{"compound": "LiAsSe2", "space_group": "Cc, #9", "method": "r²SCAN", "computed E_gap [eV]": 0.81, "measured": "optical gap 1.06 eV (at an unstated temperature)"}